In7N2P3As2 (Cm)
functional: DFT-PBEsol
lattice parameter a: 13.27 Å
unit-cell parameter b: 4.016 Å
unit cell dimension c: 11.94 Å
density: 5.629 g cm⁻³
mean nearest-neighbor separation: 2.386 Å
angle between the a and c axes of the conventional cell: 94.94 degrees

AlInGa6Sb8 (F-43m), at 1 GPa
functional: DFT-r2SCAN
lattice parameter a: 12.31 Å
density: 5.456 g cm⁻³
mean nearest-neighbor separation: 2.655 Å
shortest Al–neighbor distance in the first coordination shell: 2.672 Å
longest Al bond length in the first coordination shell: 2.672 Å
volume change: -1.797 %

AgCuMn2Sb2 (P-4m2), -0.75% biaxial strain in the (001) plane
functional: DFT-PBEsol
lattice parameter a: 3.917 Å
unit cell dimension c: 6.820 Å
density: 8.327 g cm⁻³
mean nearest-neighbor separation: 2.687 Å
shortest Ag–neighbor distance in the first coordination shell: 2.770 Å
longest Ag bond length in the first coordination shell: 2.918 Å

V3GaSn (Pnma)
functional: DFT-PBE
lattice parameter a: 7.392 Å
unit-cell parameter b: 5.432 Å
unit cell dimension c: 8.452 Å

GaAl3N4 (Cm), -1.5% equibiaxial strain in (001)
functional: DFT-PBEsol
lattice parameter a: 11.28 Å
unit-cell parameter b: 3.083 Å
unit cell dimension c: 5.441 Å
density: 4.093 g cm⁻³
mean nearest-neighbor separation: 1.884 Å
shortest Al–neighbor distance in the first coordination shell: 1.872 Å

V3MoO6 (R3), +1.2% uniaxial strain along [0001]
functional: DFT-PBE
remark: doubtful
lattice parameter a: 4.829 Å
unit cell dimension c: 15.03 Å
density: 5.660 g cm⁻³
mean nearest-neighbor separation: 1.977 Å
shortest Mo–neighbor distance in the first coordination shell: 2.060 Å
longest Mo bond length in the first coordination shell: 2.114 Å

Cs2O6IBr (Cm)
functional: DFT-PBEsol
lattice parameter a: 6.542 Å
unit-cell parameter b: 6.456 Å
unit cell dimension c: 9.282 Å
density: 4.818 g cm⁻³
angle between the a and c axes of the conventional cell: 91.12 degrees

TaNb4N5 (P-6m2), -2.4% equibiaxial strain in (11-20)
functional: DFT-r2SCAN
lattice parameter a: 2.909 Å
unit cell dimension c: 14.05 Å
density: 9.850 g cm⁻³
mean nearest-neighbor separation: 2.184 Å
shortest Ta–neighbor distance in the first coordination shell: 2.180 Å
longest Ta bond length in the first coordination shell: 2.208 Å

Sr2H2ClBr (P4mm), at 8 GPa
functional: DFT-PBEsol
lattice parameter a: 3.962 Å
unit cell dimension c: 6.590 Å
density: 4.697 g cm⁻³
mean nearest-neighbor separation: 2.564 Å
shortest H–neighbor distance in the first coordination shell: 2.357 Å
longest H bond length in the first coordination shell: 2.364 Å

hexagonal NiS, -2.4% equibiaxial strain in (0001)
functional: DFT-PBEsol
lattice parameter a: 3.324 Å
unit cell dimension c: 5.209 Å
density: 6.048 g cm⁻³
mean nearest-neighbor separation: 2.319 Å
shortest Ni–neighbor distance in the first coordination shell: 2.319 Å
longest Ni bond length in the first coordination shell: 2.604 Å
lab value: unstrained NiS (NiAs type, P63/mmc): a = 3.439, c = 5.348 Å (form stable above 485 C), density 5.5 g/cm³

Ta3NbC4 (C2/m)
functional: DFT-r2SCAN
lattice parameter a: 10.48 Å
unit-cell parameter b: 3.161 Å
unit cell dimension c: 5.480 Å
density: 12.70 g cm⁻³
mean nearest-neighbor separation: 2.231 Å
angle between the a and c axes of the conventional cell: 100.1 degrees

HfZr4N5 (I4/m), -1.5% uniaxial strain along [001]
functional: DFT-PBEsol
lattice parameter a: 7.201 Å
unit cell dimension c: 4.469 Å
density: 8.791 g cm⁻³
mean nearest-neighbor separation: 2.235 Å
shortest N–neighbor distance in the first coordination shell: 2.235 Å
longest N bond length in the first coordination shell: 2.304 Å

Ba3SrV4O12 (Pmmm)
functional: PBE+U
lattice parameter a: 3.943 Å
unit-cell parameter b: 5.640 Å
unit cell dimension c: 11.25 Å

VZn3 (Pm-3m)
functional: DFT-PBEsol
lattice parameter a: 3.765 Å
density: 7.685 g cm⁻³
mean nearest-neighbor separation: 2.663 Å
lab value: a = 3.848 Å (diffraction)

InGa6AlN8 (P-42m), +2.4% equibiaxial strain in (001)
functional: DFT-PBE
lattice parameter a: 4.703 Å
unit cell dimension c: 8.926 Å
density: 5.653 g cm⁻³
mean nearest-neighbor separation: 1.977 Å
shortest N–neighbor distance in the first coordination shell: 1.922 Å
longest N bond length in the first coordination shell: 2.150 Å

Sn2PbSiGe4 (Pm)
functional: DFT-r2SCAN
lattice parameter a: 7.021 Å
unit-cell parameter b: 4.253 Å
unit cell dimension c: 7.367 Å
density: 5.762 g cm⁻³
mean nearest-neighbor separation: 2.552 Å
angle between the a and c axes of the conventional cell: 90.03 degrees